- TaSbO₄ [Cc]: PBEsol energy of formation -2.3 eV/atom
- NaSrHg2 [Fm-3m]: PBEsol energy of formation -0.4 eV/atom
- erbium tantalate [I4₁/amd]: r2SCAN energy of formation -3.4 eV/atom
- MgNi2Be4 [I4/mmm]: r2SCAN energy of formation -0.1 eV/atom
- CuSrTeF [P2₁/m]: r2SCAN energy of formation -2.1 eV/atom
- roquesite (copper indium sulfide): r2SCAN energy of formation -0.6 eV/atom; vs experimental value: formation enthalpy = -221.7 kJ/mol, or -0.5744 eV/atom
- Ga₄PtSrSi₂ [R3̄m]: r²SCAN+rVV10 energy of formation -0.4 eV/atom
- NbTaO₄Cl₂ [P2₁/m], nonmagnetic calculation: r²SCAN+rVV10 energy of formation -2.6 eV/atom
- LiSbP₂Se₆ [P2₁]: r²SCAN+rVV10 energy of formation -0.4 eV/atom
- PbTlHgY [Pmmm]: r2SCAN energy of formation -0.4 eV/atom
- A15 PtMo₃: r2SCAN energy of formation -0.1 eV/atom
- BeLiN [P2₁/c]: r2SCAN energy of formation -1.0 eV/atom
- MoSc₂C₂N [P6₃/mmc]: r2SCAN energy of formation -1.0 eV/atom
- Zn₂Pt₂Ca [I4/mmm]: r2SCAN energy of formation -0.8 eV/atom
- W₂InCsO₈ [P3̄]: r2SCAN energy of formation -2.3 eV/atom
- CuYSi [P6̄m2]: r2SCAN energy of formation -0.7 eV/atom
- manganese(III) arsenate [I4₁md]: r²SCAN+rVV10 energy of formation -1.6 eV/atom
- Rh2AlSi [Fm-3m]: PBE energy of formation -0.8 eV/atom
- Au₂SrSi₂ [I4/mmm]: r2SCAN energy of formation -0.5 eV/atom
- Au₃Na₂CsP₂ [R3̄m]: optB86b-vdW energy of formation -0.4 eV/atom
- platinum dioxide [C2/m]: r2SCAN energy of formation -0.6 eV/atom; vs experimental value: PtO2 (phase not stated): formation enthalpy = -133.98 kJ/mol (298 K)
- CuLa₂KSeS₃ [Cmcm]: r2SCAN energy of formation -1.9 eV/atom
- SnHgLi₂ [I4/mmm]: LDA energy of formation -0.4 eV/atom
- SrBiO2Cl [Cmcm]: r2SCAN energy of formation -2.2 eV/atom
- LaBr₄O₄Cl [Pc]: r²SCAN+rVV10 energy of formation -0.9 eV/atom
- BaGaSnH [P3m1]: HSE06 energy of formation -0.6 eV/atom
- ordered InI₀.₅Br₀.₅ [Pmma]: optB86b-vdW energy of formation -0.6 eV/atom
- PdLaSi₃ [I4mm]: r2SCAN energy of formation -0.7 eV/atom
- PtPrSb [P6₃mc]: r²SCAN+rVV10 energy of formation -1.3 eV/atom
- TcP₃ [Pnma]: r2SCAN energy of formation -0.5 eV/atom
- ScHg₂NaO₄ [C2/m]: r2SCAN energy of formation -1.7 eV/atom
- cesium hexabromopalladate(IV) [P3̄m1]: rev-vdW-DF2 energy of formation -1.0 eV/atom